Calculations on Sc4CS3 (space group P2/c, no. 13) with DFT-r2SCAN yield a volume of 16.6 Å³/atom.
With r2SCAN+U+rVV10, we obtain for CuCoO(AsO4) (space group Pnnm) a volume of 12.9 Å³/atom.
Calculations on NbGe6 (space group Cmcm, no. 63) with DFT-r2SCAN yield a volume of 20.2 Å³/atom.
Calculations on Hf4VC3P2 (space group P-3m1, no. 164) with DFT-r2SCAN yield a volume of 13.9 Å³/atom.
Calculations on ScFeC2 (space group P63/mmc, no. 194) with DFT-r2SCAN yield a volume of 10.4 Å³/atom.
Calculations on CrGa4Ge (space group Pnnm, no. 58) with DFT-r2SCAN yield a volume of 16.7 Å³/atom.
With r2SCAN+rVV10, we obtain for Ho2CrO2S4 (space group P-1, no. 2) a volume of 18.1 Å³/atom.
Calculations on MoO2 (space group I41/amd, no. 141) with r2SCAN+U yield a volume of 12.9 Å³/atom. When MoO2 (P21/c) is measured, the volume is 10.83 Å³/atom (diffraction).
With DFT-HSE06, we obtain for BaReO3 (space group Pnnm, no. 58) a volume of 17.1 Å³/atom.
With DFT-r2SCAN, we obtain for BaGe2O4 (space group P-1, no. 2) a volume of 16.8 Å³/atom.
Calculations on CrIrSi2 (space group P21/c, no. 14) with DFT-r2SCAN yield a volume of 13.0 Å³/atom.
With DFT-r2SCAN, we obtain for MgWRh2 (space group P4/mmm) a volume of 14.8 Å³/atom.
Calculations on Sc2WTe5 (space group P312) with r2SCAN+rVV10 yield a volume of 29.1 Å³/atom.
With r2SCANh, we obtain for Li3Ag2Al5S10 (space group I-4, no. 82) a volume of 20.4 Å³/atom.
With r2SCAN+U, we obtain for Nd4Cu5O11 (space group C2/m, no. 12) a volume of 12.7 Å³/atom.
Calculations on Lu3InO (space group Pm-3m, no. 221) with DFT-r2SCAN yield a volume of 19.9 Å³/atom.
Calculations on CaFe3Sn4 (space group Fmmm, no. 69) with DFT-r2SCAN yield a volume of 19.9 Å³/atom.
Calculations on Y2Fe (space group Pnma) with DFT-r2SCAN yield a volume of 25.0 Å³/atom.
With DFT-r2SCAN, we obtain for Th3IrH4O4 (space group Amm2, no. 38) a volume of 12.1 Å³/atom.
Calculations on Ni2CoMoO6 (space group Pna21, no. 33) with r2SCAN+U yield a volume of 10.8 Å³/atom.
Calculations on Zn5CoMo12Si3O48 (space group I-4, no. 82) with r2SCAN+U yield a volume of 50.9 Å³/atom.
With DFT-r2SCAN, we obtain for Fe2GeAs3 (space group P21, no. 4) a volume of 15.5 Å³/atom.
With r2SCAN+rVV10, we obtain for PtSnO4(CO2) (space group P2/m, no. 10) a volume of 11.7 Å³/atom.
Calculations on BaTi5Al3 (space group P4/nmm, no. 129) with DFT-r2SCAN yield a volume of 21.5 Å³/atom.